Gd3FeIn (Pm-3m) was studied in PET-OMat-S (machine-learned potential), where its bulk modulus B equals 37 GPa.

Within LAK, Pd2Se3 (R-3m) (constrained to the Pd2Te3 lattice) is found to have a density of electronic states g(E) within roughly 0.2 eV on either side of the Fermi level of 0.654 states/eV per atom.

Within HSE06, MgZrTe2 (P6_3/mmc) (at 0.5 GPa) is found to have a computed Eg^dir of 0.672 eV and a directionally averaged hole effective mass (harmonic mean) of 0.652 m₀.

HfCuSiAs (P4/nmm) was studied in HSE06, where its density of electronic states g(E) within roughly 0.2 eV on either side of the Fermi level equals 0.102 states/eV per atom.

LaCo (Cmcm) was studied in r2SCAN, where its D_calc equals 7.164 g/cm3, its average nearest-neighbour interatomic distance equals 2.613 Å, its a-axis length equals 3.944 Å, its length of lattice vector b equals 12.06 Å, its unit-cell parameter c equals 3.857 Å and its average La-site bond length (7 nearest neighbors) equals 3.069 Å.

arsenic telluride (As2Te3) (C2/m) was studied in RPA@r2SCAN (remark: doubtful: a label or description may not fit the structure that was computed), where its enthalpy of formation equals 0.0 eV per atom. In experiments on As2Te3 (monoclinic, C2/m), the formation enthalpy is -37.7 kJ/mol (298.15 K).

Ru5Pt4Mn (P4/mmm) was studied in LDA (remark: not the ground state; doubtful: it includes the strain energy of another functional's geometry), where its enthalpy of formation equals 0.1 eV per atom.

CoSn4 (P4/nbm) ((001) biaxial strain, ε∥ = +1%, ε⊥ = 0) was studied in HSE06, where its computed band-gap energy equals 0.0 eV.

IrNiCu5 (Cm) was studied in r2SCAN, where its computed band-gap energy equals 0.0 eV.

Within r2SCAN, SiTe3 (P4/mmm) is found to have a D_calc of 5.865 g/cm3, an average nearest-neighbour interatomic distance of 3.073 Å, an a-axis length of 4.346 Å, a unit-cell parameter c of 6.158 Å and an average Si-site bond length (6 nearest neighbors) of 3.075 Å.

C14H24Si2 (C2/m) (at 1 GPa) was studied in r2SCAN+D3(BJ), where its volume per atom equals 9 A^3/atom. Experiment gives C14H24Si2 (C2/m) at ambient pressure a volume of 10.27 Å³/atom (173 K, diffraction).

Within BEEF-vdW, Ta3ZrW2C3 (P3m1) is found to have a volume per atom of 14 A^3/atom.

Within PBEsol, ordered Cs0.5K0.5GeAs (P3m1) (remark: doubtful: the gap is so narrow that the bands may be inverted) is found to have an electron effective mass m* of 0.32 m₀.

Within PET-OMat-S (machine-learned potential), FeRhPd2 (P4/mmm) (on the lattice of FeRhNi2) is found to have a bulk modulus B of 428 GPa.

Within r2SCAN+D3(BJ), LiHg2AlSe4 (I-4) is found to have an enthalpy of formation of -0.8 eV per atom.

Fe5Si (Cmmm) was studied in PET-OMat-S (machine-learned potential), where its arithmetic mean of the Voigt and Reuss shear moduli equals 79.43 GPa, its Hill-averaged Young's modulus equals 203.3 GPa, its ν_VRH equals 0.279, its aggregate compressional wave velocity VP equals 5.836 km/s, its polycrystalline transverse sound velocity equals 3.229 km/s and its θD from the mean sound velocity equals 479.2 K.

Within PBEsol, B2 cadmium oxide (at 3 GPa) is found to have a volume per atom of 12 A^3/atom. Experimentally, CdO (Fm-3m) at ambient pressure has a volume of 12.94 Å³/atom (diffraction).

Hg4PbTe5 (R-3m) (on the lattice of Cd4PbTe5) was studied in HSE06, where its density of electronic states g(E) within roughly 0.2 eV on either side of the Fermi level equals 0.357 states/eV per atom.

N (P63/mmc) was studied in HSE06+D3 (remark: doubtful: two programs disagree under rev-vdW-DF2), where its volume per atom equals 22 A^3/atom.

PbCa2NP (P4/mmm) was studied in r2SCAN, where its enthalpy of formation equals -0.6 eV per atom.

Within rVV10, MoVPt2Se8 (P2/m) is found to have a density of electronic states g(E) within roughly 0.4 eV on either side of the Fermi level of 0.580 states/eV per atom, a spin polarization near EF of 27.11 % and a largest on-site spin moment of 1.371 Bohr magnetons.

KNbS2 (P-6m2) was studied in PET-OMat-S (machine-learned potential), where its volume per atom equals 21 A^3/atom. In experiments on KNbS2 (P63/mmc), the volume is 19.65 Å³/atom (diffraction).

Ru5Ni2Si2Ge2 (P3m1) (constrained to the Co5Ni2Si2Ge2 lattice) was studied in LDA, where its density of electronic states g(E) within roughly 0.4 eV on either side of the Fermi level equals 0.671 states/eV per atom.

LaAg2Pb2 (I4/mmm) was studied in LDA (VWN), where its density of electronic states g(E) within roughly 0.2 eV on either side of the Fermi level equals 0.302 states/eV per atom.

Within LDA, rubidium dibromoiodide (RbIBr2) (R-3m) (-1.2% uniaxial deformation along [0001]) is found to have an electron effective mass m* of 0.79 m₀.

Pt2Si3 (P-3m1) was studied in SevenNet-0 (machine-learned potential), where its volume per atom equals 16 A^3/atom.

monoclinic Cu2SiS3 was studied in r2SCAN+D3(BJ)-ATM, where its directionally averaged hole effective mass (harmonic mean) equals 0.711 m₀.

Ac2SeH4 (R-3m) (constrained to the Ac2SH4 lattice) was studied in DSH, where its computed band-gap energy equals 3.9 eV.

Within MVS, MgLa2N (P6_3/mmc) is found to have a computed band-gap energy of 0.0 eV.

ordered NbReS0.5Te3.5 (P3m1) was studied in rVV10 (remark: doubtful), where its net spin moment equals 0.1 Bohr magnetons per atom.

Within LDA, ZrSiC2 (Pmm2) (remark: doubtful) is found to have an average Fermi velocity of 5.759 10⁵ m/s.

Within WC, antiperovskite Ca3SnO (Pm-3m) is found to have an enthalpy of formation of -1.8 eV per atom.